With PET-OMat-S (machine-learned potential), we obtain for orthorhombic CoKO2 (Cmme, #67) a volume per atom of 15 Å^3/atom. In experiments on CoKO2 (P4/nmm), the volume is 14.36 Å³/atom (diffraction).
Calculations on 14H-SiC (P3m1) (-0.75% biaxial strain in the (10-10) plane) with GFN1-xTB (tight binding) yield an electron effective mass of 0.64 m_e. Experiment gives unstrained SiC (phase not stated) an electron mass of 0.6 m_e (mean value).